Computed values

Compound  Symmetry  Case  Functional  Remark  Result  expt.
(010) orthorhombic Cs1 K1 O4 Pt2 surface  Amm2  12.7 Å thick film  optPBE-vdW  doubtful: it includes the strain energy of another functional's geometry  surface energy 0.25 J/m²  -
CaH12O6Cl2  P321  neutral Cl vacancy, 42-atom cell, from the pure elements  AM05  -  formation energy 4.43 eV  -
Zn6S5Se  P31m  neutral Zn vacancy (site 2 of 3), 36-atom cell  r2SCAN meta-GGA  doubtful: the moment doesn't fit the electron count, so bands are partly filled on this k-mesh  net spin moment of the cell 1.761 μB; largest spin moment on one atom 0.297 μB  -
Ba4SiGe  R-3m  (11-20) surface, 11.1 Å film  GAM  -  work function 2.53 eV  -
(100) orthorhombic As1 Ga3 In2 P4 surface  Imm2  6.0 Å thick film  DFT (PBEsol)  -  electron affinity 4.88 eV  -
tetragonal Rh1 Ru3 Y4  P4/mmm  Ag-for-Ru substitution (site 2 of 3), 1 in every 12 substituted  DFT (PBEsol)  -  substitution energy -0.67 eV  -
(110) tetragonal Au1 Ni1 Pd2 surface  P4/mmm  7.9 Å thick film  optB86b-vdW  -  work function 5.33 eV  -
tetragonal O4 Sr1 W1  I41/amd  -  DFT (PBEsol)  -  formation energy -2.66 eV per atom  O4 Sr1 W1 (I41/a): formation enthalpy = -1639 kJ/mol (298 K, Barin's thermochemical tables)
orthorhombic Si6 Ta5 Ti5  Amm2  neutral missing Ti atom (8-fold site), 32-atom cell, chemical potentials of the pure elements  PET-OMat-S (machine-learned potential)  -  formation energy 2.61 eV  -
LiNbO3-type ZnSnO3  R3c  Ag substituting for Sn, 1 in 8  DD-r²SCANH  -  net spin moment of the cell 1 μB; largest spin moment on one atom 0.507 μB  -
InSb2Te4  R-3m  sheet, 1 layer  HSE06+D3(BJ)  doubtful: it includes the strain energy of another functional's geometry  formation energy -0.06 eV per atom  -
trigonal As2 Hg1  P-3m1  -  DFT (PBEsol)  -  lattice constant a 3.699 Å; lattice constant c 5.663 Å; density 8.672 g/cm³; mean distance to the nearest neighbour 2.705 Å; shortest distance between two atoms 2.546 Å  -
Al2 Ca1 Se4  -  thin film exposing the (100) face, around 7 Å in thickness, indices relative to the ordered structure's axes  DFT-LDA  -  electron affinity 3.48 eV  -
(100) tetragonal Ga1 Se1 Zr1 surface  P4/nmm  9.1 Å thick film  r2SCAN meta-GGA  -  work function 4.21 eV  -
HgAsP  P3m1  Te substituting for P, 1 in 9  r²SCAN+D3(BJ)  -  calculated gap between filled and empty levels 0.000 eV  -
monoclinic Mo5 Ti3  C2/m  -  EAM (force field)  without LO-TO splitting  highest zone-center phonon 327 cm⁻¹  -
monoclinic Pd1 S4 Sn1  P2/m  Ag-for-Pd substitution, x_Ag = 25%  HSE06+D3(BJ)  -  calculated widest gap near the Fermi level 0.227 eV; calculated gap between filled and empty levels 0.000 eV  -
hexagonal Ca3 Ga3 Ge2 Mn1  P-62m  -  MACE-MPA-0 (machine-learned potential)  -  shear modulus (Hill average) 28.28 GPa; Young's modulus (Hill average) 70.62 GPa; elastic constant C11 70.55 GPa; elastic constant C12 30.12 GPa; elastic constant C13 32.03 GPa; elastic constant C33 96.92 GPa  -
At4 Ba4 Pb1  -  thin film exposing the (001) face, thickness ≈ 11 Å, indices referred to the ordered cell, Br substituted for the outermost At  WC  -  electron affinity 2.41 eV  -
RuNiCu2  R3m  (11-20) surface, 5.1 Å film  DFT (PBEsol)  -  work function 4.51 eV  -
tetragonal Ca2 N2 Rh1  I4/mmm  -  optB88-vdW  -  formation energy -0.83 eV per atom  -
orthorhombic Ge1 S4 Se4 Sn3  P222  -  r²SCAN50  doubtful: it includes the strain energy of another functional's geometry  energy of mixing from SnSSe and GeSSe in the Pccm structure 9.343 meV/atom  -
hexagonal As1 C2 Sn1 Ta4  P-6m2  neutral Sn-on-As antisite defect, 32-atom cell, chemical potentials of the pure elements  SevenNet-l3i5 (machine-learned potential)  -  formation energy 1.64 eV  -
tetragonal Au1 Br4 Cl2 Cu1 Rb2  I4/mmm  S-for-Br substitution, 1 in every 12 substituted  DSH  -  net spin moment of the cell 1 μB; largest spin moment on one atom 0.802 μB  -